TaCoAl in Cmmm, #65, at 1.5 GPa / GGA-PBEsol / mean atomic volume: 13.8 Å3/atom
LiI in Fm-3m, -1% biaxial strain in the (001) plane / GGA-PBEsol / mean atomic volume: 25.3 Å3/atom [observed: unstrained LiI (Fm-3m): volume = 27.00 Å³/atom (diffraction)]
LiC6 in P6/mmm / GFN1-xTB (tight binding) / mean atomic volume: 8.5 Å3/atom
titanium orthosilicate (TiSiO4) in P21, #4 / r²SCAN / mean atomic volume: 20.5 Å3/atom
Ba2HfZrO6 in Fm-3m, #225, at 3 GPa / r²SCAN / mean atomic volume: 14.4 Å3/atom
nickel (Ni) in Fm-3m, #225 / GGA-PBEsol / mean atomic volume: 10.4 Å3/atom [observed: volume = 10.94 Å³/atom (diffraction)]
Cs2AgAlCl6 in Fm-3m, #225 / GGA-PBE / mean atomic volume: 27.8 Å3/atom
Sc2CdS4 in I-42d, #122 / GGA-PBE / mean atomic volume: 21.3 Å3/atom